First-principles data

| Compound | Symmetry | Case | Theory | Remark | Result | measured |
|---|---|---|---|---|---|---|
| Si2As3PO14 | P1 | - | MACE-MPA-0 (machine-learned potential) | - | V/N 10.9 Å3/atom | - |
| RuPdZn2 | Pmm2 | +0.5% biaxial strain in the (010) plane | DFT (PBE) | - | average DOS within approximately ±0.2 eV of the Fermi level 0.719 states/eV per atom; ⟨vF⟩ 3.607 10⁵ m/s | - |
| monoclinic Bi2RuAlO6 | C2/m | at 3 GPa | DFT (r2SCAN) | - | length of lattice vector a 5.683 angstrom; unit-cell parameter b 5.390 angstrom; unit-cell edge length c 7.651 angstrom; ρ 9.108 g/cc; average nearest-neighbor distance ⟨dNN⟩ 1.969 angstrom; average distance from the Al site to its 6 nearest neighbors 1.915 angstrom | - |
| epsilon-CoSi | - | - | PBE0 | - | calculated band gap Eg 0.45 eV | - |
| AuCu3-type ScGa3 | - | - | PET-OMat-S (machine-learned potential) | - | polycrystalline longitudinal elastic wave velocity vl 4.446 km s⁻¹; polycrystalline transverse sound velocity 2.411 km s⁻¹; θD^el 308.3 K | - |
| 4H-Ge | - | +0.75% biaxial strain in the (0001) plane | DFT (PBE) | - | V/N 24.3 Å3/atom | unstrained Ge (Fd-3m): volume = 22.64 Å³/atom (298 K, diffraction) |
| hexagonal HfVNi6 | P-6m2 | - | DFT (PBE) | - | total magnetic moment per atom 0.09 μ_B/atom | - |
| hexagonal Zr2TaNbN4 | P-6m2 | +1.5% biaxial strain in the (11-20) plane, other dimensions held | DFT (PBE) | - | average nearest-neighbor distance ⟨dNN⟩ 2.250 angstrom; d_min(Nb–first shell) 2.233 angstrom; largest Nb–ligand distance in the first coordination shell 2.249 angstrom | - |
| monoclinic Ga5NP3As | Cm | - | DFT (PBE) | - | calculated band gap Eg 0.00 eV | - |
| trigonal Ti4SSe6Te | P3m1 | - | PET-MAD-S 1.6 (machine-learned potential) | doubtful: it includes the strain energy of another functional's geometry | E_f -1.25 eV per atom | - |
| tetragonal CdMgCl4 | I-4 | - | DFT (PBE) | - | E_f -1.47 eV per atom | - |
| rhombohedral HfTiCN | R3m | - | DFT (PBEsol) | - | in-plane ρλ product 9.726 10⁻¹⁶ Ω m²; ρ × λ parallel to the c axis 9.386 10⁻¹⁶ Ω m² | - |
| monoclinic In4N3F3 | C2 | - | SevenNet-0 (machine-learned potential) | - | shear modulus (VRH average) 40.08 GPa; Hill Young's modulus EH 106.8 GPa; Poisson's ratio (Voigt–Reuss–Hill average) 0.333; polycrystalline longitudinal elastic wave velocity vl 4.997 km s⁻¹; polycrystalline transverse sound velocity 2.502 km s⁻¹; θD^el 342.8 K | - |
| cubic ScNiBi | F-43m | on the lattice of ScNiSb | DFT (r2SCAN) | - | calculated min. direct gap 1.291 eV | - |
| Ca2PbSnO6 | P4/mmm | - | SevenNet-0 (machine-learned potential) | without LO-TO splitting | ω_max(Γ) 737 cm^-1 | - |
| tetragonal Mn3PtO | P-4m2 | - | DFT (r2SCAN) | - | length of lattice vector a 3.989 angstrom; unit-cell edge length c 4.228 angstrom; ρ 9.279 g/cc; average nearest-neighbor distance ⟨dNN⟩ 2.186 angstrom; d_min(Mn–first shell) 1.998 angstrom; largest Mn–ligand distance in the first coordination shell 2.114 angstrom | - |
| NbSn2STe4Se | - | sheet | DFT (PBEsol) | - | vacuum work function 4.83 eV | - |
| GaSe | - | two-dimensional crystal, +0.75% biaxial strain in its plane | PET-OMat-S (machine-learned potential) | - | minimum optical phonon frequency ω_min at the Γ point (imaginary modes negative) 52.75 cm^-1 | - |
| PrOBr | P4/nmm | - | DFT (PBEsol) | - | V/N 20.6 Å3/atom | volume = 20.59 Å³/atom (293 K, diffraction) |
| trigonal Nd2O2S | P-3m1 | - | DFT (PBEsol) | - | largest atomic spin magnetic moment 2.823 Bohr magnetons | - |
| B-Nb2O5 | C2/c | +1.6% uniaxial strain along [010], other dimensions held | DFT (PBEsol) | - | strain energy 1.813 meV/atom; uniaxial stress (tension positive) 3.042 GPa | - |
| rhombohedral In4P3As | R3m | - | GFN1-xTB (tight binding) | - | V/N 26.9 Å3/atom | - |
| tetragonal YSc2GaN4 | I-4m2 | - | DFT (PBEsol) | - | V/N 11.7 Å3/atom | - |
| rhombohedral Mo4CoNi | R-3m | at 6 GPa | DFT (PBE) | - | (V − V0)/V0 -3.384 % | - |